Simulation summary

KAg$_7$Al$_8$O$_{16}$ (P-6m2, #187); HSE; atomic volume: 11.2 Å³ per atom
MoNiP$_2$ (P6$_3$/mmc, #194); r²SCAN; atomic volume: 13.4 Å³ per atom
luzonite-type In$_{0.25}$Ga$_{0.75}$P (P-43m, #215); HSE; atomic volume: 21.6 Å³ per atom
ScCrC$_2$ (Pnma, #62); GGA-PBEsol; atomic volume: 10.1 Å³ per atom
K$_2$MgTe$_2$ (Ibam, #72); r²SCAN; atomic volume: 37.9 Å³ per atom
GeSiO4 (Cmcm); HSE; atomic volume: 10.1 Å³ per atom
Sr$_3$CaRu$_2$O$_9$ (P2$_1$/c, #14); r²SCAN; atomic volume: 13.1 Å³ per atom [expt.: volume = 13.14 Å³/atom (diffraction)]
Na2Te4O9 (P-1); r²SCAN+rVV10; atomic volume: 15.0 Å³ per atom [expt.: Na2Te4O9 (Pccn): volume = 15.48 Å³/atom (298 K, diffraction)]
Tb$_2$PdGe$_2$ (C2/m, #12); r²SCAN+rVV10; atomic volume: 20.6 Å³ per atom
Y$_6$O (R-3, #148); r²SCAN; atomic volume: 27.9 Å³ per atom
SrCa$_5$O$_6$ (P-3m1, #164); r²SCAN; atomic volume: 14.3 Å³ per atom
CeCu4Ga (Cmmm); r²SCAN; atomic volume: 15.7 Å³ per atom
Hf$_4$ZrC$_4$ (I4/m, #87); r²SCAN; atomic volume: 14.0 Å³ per atom
BaMg7Zn24O32 (P1); r²SCANh; atomic volume: 12.0 Å³ per atom
Li$_2$In$_2$SiSe$_6$ (Cc, #9); r²SCAN; atomic volume: 25.8 Å³ per atom [expt.: volume = 25.07 Å³/atom (296 K, diffraction)]
RbLiSe (P4/nmm); r²SCAN+rVV10; atomic volume: 26.0 Å³ per atom
YCr$_8$Ti$_7$F$_{48}$ (P-1, #2); r²SCAN+U; atomic volume: 13.1 Å³ per atom
HfV$_2$Al$_4$ (I4/mmm, #139); r²SCAN; atomic volume: 15.8 Å³ per atom
Li$_3$Rh$_2$Bi$_2$ (R3m, #160); r²SCAN; atomic volume: 17.8 Å³ per atom
UZr2N3 (C2/m); r²SCAN; atomic volume: 12.9 Å³ per atom
CaTi2SnO6 (Pmc21); HSE; atomic volume: 11.9 Å³ per atom
AlZr4Se8 (F-43m); r²SCAN; atomic volume: 24.5 Å³ per atom
Cd$_2$ZnS$_3$ (Imm2, #44); HSE06+D3; atomic volume: 22.6 Å³ per atom
Y$_5$Ir$_2$Te$_2$ (Cmce, #64); r²SCAN; atomic volume: 26.2 Å³ per atom